DFT results

We ran DFT (PBEsol) on monoclinic Au2GeS3 (Cc) and found that its calculated E_gap is 0.27 eV. When orthorhombic ordered CdS0.2Se0.6Te0.2 (Imm2) is calculated with SG4, the calculated E_gap is 0.46 eV. We ran r²SCANh on SbAlO3 (R3m) and found that its calculated E_gap is 4.29 eV. We ran hybrid DFT (HSE06) on Al2B2AsP3 (Pm) and found that its calculated E_gap is 1.34 eV. When orthorhombic RbNaAuBi (Ama2) is calculated with DD-r²SCANH, the calculated E_gap is 1.34 eV. We ran DSH on tetragonal AlP (P4_2/mnm) and found that its calculated E_gap is 2.75 eV. When AlP (F-43m) is measured, the band gap is 2.45 eV (300 K, indirect absorption edge). When cubic RuNiMgGa (F-43m) (on the lattice of RuNiZnGa) is calculated with hybrid DFT (HSE06), the calculated E_gap is 0.00 eV. We ran hybrid DFT (HSE06) on 2H-SiC (P6_3mc) (+4.5% shear strain between [1-100] and [0001]) and found that its calculated E_gap is 3.12 eV. Experiment gives unstrained SiC (2H, P63mc) a band gap of 3.2 eV. We ran DFT (r2SCAN) on monoclinic ordered Zn0.25Cd0.75S0.25Se0.5Te0.25 (Cm) and found that its calculated E_gap is 0.92 eV. When orthorhombic LaS2 (Pma2) is calculated with mBEEF, the calculated E_gap is 1.18 eV. We ran LAK on gamma-Si3N4 (+2.4% uniaxial strain along [001]) and found that its calculated E_gap is 4.19 eV. Experiment gives unstrained Si3N4 (cubic spinel, Fd-3m) a band gap of 4.8 eV (powder, soft X-ray absorption and emission spectroscopy). We ran hybrid DFT (HSE06) on trigonal SrSbPO6 (P312) and found that its calculated E_gap is 5.42 eV. We ran HSEsol on CdSe (Fm-3m) and found that its calculated E_gap is 0.23 eV. In the lab, CdSe (phase not stated) shows a band gap of 1.8 eV (300 K, direct; wurtzite or zinc blende not distinguished). When K2TlI3 (Immm) is calculated with SOGGA, the calculated E_gap is 3.13 eV. We ran evGW0@r²SCAN on rhombohedral MgSnCl6 (R-3) and found that its calculated E_gap is 5.12 eV. We ran HSEsol on trigonal ordered Ti0.25Hf0.75S0.25Se1.75 (P3m1) and found that its calculated E_gap is 0.61 eV. We ran optB88-vdW on rhombohedral ZrMoS4 (R3m) and found that its calculated E_gap is 0.00 eV. When monoclinic ScAs3Se4Te2 (Cm) (on the lattice of ScSb3Se4Te2) is calculated with HSE06+D3(BJ), the calculated E_gap is 0.94 eV. We ran r²SCAN+D3(BJ)-ATM on orthorhombic BeCdSeTe (Pmm2) and found that its calculated E_gap is 1.49 eV. We ran DFT-LDA on rhombohedral ordered Mg0.5Hg0.5S (R-3m) and found that its calculated E_gap is 1.44 eV. When NiPd3In8 (Pm-3m) is calculated with SCAN+rVV10, the calculated E_gap is 0.00 eV. We ran DD-r²SCANH on wurtzite CdS (P63mc) (+3% uniaxial strain along [0001], other dimensions held) and found that its calculated E_gap is 2.40 eV. Experimentally, unstrained CdS (greenockite, P63mc) has a band gap of 2.4 eV. We ran DFT-LDA on tetragonal CaLu2Ru (P4/mmm) (on the lattice of CaY2Ru) and found that its calculated E_gap is 0.00 eV. When monoclinic Ag2HgSnS3Se (Cm) (-2% uniaxial strain along [010]) is calculated with PBE0-1/3, the calculated E_gap is 2.01 eV. When trigonal ordered In0.25Al0.75Sb0.25As0.75 (P3m1) is calculated with hybrid DFT (HSE06), the calculated E_gap is 1.19 eV. We ran r²SCAN+rVV10 on cubic TaMoCo4 (F-43m) and found that its calculated E_gap is 0.00 eV. When rhombohedral BaIrNiZn (R3m) is calculated with HSE12+SOC, the calculated E_gap is 0.00 eV. When cubic ZrPtPb (F-43m) is calculated with MS2, the calculated E_gap is 0.86 eV. We ran hybrid DFT (HSE06) on InS (Pnnm) (+1% biaxial strain in the (100) plane, other dimensions held) and found that its calculated E_gap is 2.20 eV. Experiment gives unstrained InS (orthorhombic, Pnnm) a band gap of 2.11 eV (single crystal, 10 K, optical absorption). We ran hybrid DFT (HSE06) on cubic AlTaO4 (F-43m) and found that its calculated E_gap is 6.44 eV. We ran DFT (PBEsol) on cubic Sr4Ag (Pm-3m) and found that its calculated E_gap is 0.00 eV. When MgBe2As2 (P-3m1) is calculated with PBE0-1/3, the calculated E_gap is 2.10 eV.